When Li₂Mn₃NbO₈ [#9] is calculated with DFT-r2SCAN, the maximum local spin moment is 3.720 μB.
When In₃AuSn [#8] (+2.4% biaxial strain in the (001) plane) is calculated with DFT-PBEsol (remark: doubtful), the E_strained − E_unstrained is 8.155 meV atom⁻¹.
We ran DFT-PBEsol on cobalt digermanide [#64] (at 8 GPa) and found that its calculated energy gap is 0.00 eV. In the lab, CoGe2 (phase not stated) at ambient pressure shows a band gap of 0 eV (metallic, no gap).
When Al₃GaN₄ [#221] (at 8 GPa) is calculated with PET-OMat-S (machine-learned potential), the lowest optical-branch frequency at the BZ center (negative for an imaginary mode) is 216.3 1/cm.
When Ge₃Sn [#65] is calculated with MACE-MPA-0 (machine-learned potential), the heat of formation is 0.19 eV atom⁻¹.
We ran PET-MAD-S 1.6 (machine-learned potential) on an ultrathin sheet of MoReSe₄ (+2.25% uniaxial strain along a shortest lattice vector) and found that its E_strained − E_unstrained is 2.047 meV atom⁻¹ and its σ_2D (uniaxial, tensile positive) is 0.859 N/m.
When HfZrO4 [P-4m2] is calculated with DFT (LDA), the cell volume per atom is 10.7 Å³ per atom.
When NiAs-type molybdenum mononitride [#194] is calculated with DFT-r2SCAN, the cell volume per atom is 10.0 Å³ per atom. Measurements on MoN (P63mc) find a volume of 10.01 Å³/atom (diffraction).
When zinc-blende CdS [F-43m] (+1% biaxial strain in the (001) plane) is calculated with DFT-PBE, the lowest optical-branch frequency at the BZ center (negative for an imaginary mode) is 210.9 1/cm.
We ran PET-OMAD-S (machine-learned potential) on AuAgGa₂ [#225] (at 6 GPa) and found that its cell volume per atom is 15.9 Å³ per atom.
We ran DFT-PBE on Hf₂ZrCN₂ [#164] (+1% uniaxial strain along [0001]) and found that its electronic density of states near the Fermi level (within about 0.2 eV) is 0.265 states/eV per atom.
We ran revPBE on copper disulphide [#58] (+1.5% uniaxial strain along [100], other dimensions held) and found that its electronic density of states near the Fermi level (within about 0.2 eV) is 0.475 states/eV per atom, its E_strained − E_unstrained is 1.536 meV atom⁻¹ and its σ (uniaxial, tension positive) is 1.800 GPa.
We ran SevenNet-0 (machine-learned potential) on PdCo [#164] (-3% biaxial strain in the (0001) plane) (remark: not the ground state) and found that its E_strained − E_unstrained is 29.13 meV atom⁻¹ and its mean in-plane stress (negative in compression) is -12.38 GPa.
We ran DFT-r2SCAN on theta-CuGa₂ [#123] (-0.75% biaxial strain in the (001) plane) and found that its calculated energy gap is 0.00 eV.
When Ga₄SbAs₃ [#215] is calculated with MACE-MPA-0 (machine-learned potential), the G_Hill is 27.66 GPa, the E_VRH is 70.84 GPa, the C11 is 73.80 GPa, the C12 is 43.71 GPa, the C44 is 41.56 GPa and the Voigt-Reuss-Hill Poisson ratio ν_VRH is 0.280.
We ran DFT-PBEsol on TaMoC₂ [#164] and found that its cell volume per atom is 10.9 Å³ per atom.
We ran PET-OMAD-S (machine-learned potential) on wurtzite magnesium selenide and found that its cell volume per atom is 26.1 Å³ per atom.
We ran DFT-r2SCAN on tetragonal potassium hexachlorostannate(IV) (+1.5% uniaxial strain along [001]) and found that its E_strained − E_unstrained is 0.199 meV atom⁻¹ and its σ (uniaxial, tension positive) is 0.232 GPa.
We ran PBE0@PBE on Cd₆S₃Se₂Te [#157] (-1.5% uniaxial strain along [1-100]) and found that its calculated minimum direct band gap is 1.956 eV.
When Al₄HfZrC₅ [#160] (-3% biaxial strain in the (0001) plane) is calculated with DFT-PBEsol, the cell volume per atom is 11.3 Å³ per atom.
When L12 Fe₃Ni is calculated with WC, the net spin moment is 2.03 Bohr magnetons per atom.
When Hf2IrAgSn2 [R3m] (+1.6% uniaxial strain along [1-100], other dimensions held) is calculated with DFT (LDA) (remark: doubtful), the m_e* is 0.43 m0.
We ran DFT-PBEsol on Pb₂NbSnO₆ [#99] and found that its cell volume per atom is 14.5 Å³ per atom.
We ran DFT-HSE06 on an ultrathin sheet of platinum(IV) sulfide and found that its calculated energy gap is 2.68 eV.
When NaLaHfPbO₆ [#216] is calculated with DFT-PBE, the cell volume per atom is 14.5 Å³ per atom.
We ran DFT-PBEsol on CoFe [Cmmm] (+1.5% uniaxial strain along [001]) and found that its lattice parameter along the a axis is 2.762 angstrom, its cell length b is 4.001 angstrom, its c-axis length is 4.016 angstrom, its ρ is 8.588 g/cm^3, its mean NN distance is 2.431 angstrom and its shortest Fe nearest-neighbour distance is 2.431 angstrom. Experiment gives unstrained CoFe (phase not stated) a density of 8031 kg/m³.
When InGaSe₂ [#160] is calculated with PET-OMat-S+D3(BJ) (machine-learned potential), the C44 is 9.69 GPa and the Voigt-Reuss-Hill Poisson ratio ν_VRH is 0.269.
We ran LDA+SOC on wurtzite aluminium arsenide [#186] (remark: doubtful: it includes the strain energy of another functional's geometry) and found that its heat of formation is -0.46 eV atom⁻¹. When AlAs (F-43m) is measured, the formation enthalpy is -27.8 kcal/mol (298 K).
When orthorhombic germanium(II) sulfide [#62] (+1.2% biaxial strain in the (100) plane) is calculated with DFT (LDA), the lowest optical-branch frequency at the BZ center (negative for an imaginary mode) is 51.40 1/cm.
We ran PBE+D3(BJ) on Li2TeO3 [C2/c] (-3.6% biaxial strain in the (001) plane) and found that its lattice parameter along the a axis is 4.821 angstrom, its cell length b is 9.199 angstrom, its c-axis length is 13.45 angstrom, its ρ is 4.237 g/cm^3, its mean NN distance is 1.874 angstrom and its shortest Li nearest-neighbour distance is 1.869 angstrom.
We ran DFT-HSE06 on TiWO₅ [#107] (on the lattice of SnWO5) and found that its calculated minimum direct band gap is 1.883 eV.
We ran DFT-PBEsol on Sn₄S₂SeTe [#47] and found that its cell volume per atom is 26.3 Å³ per atom.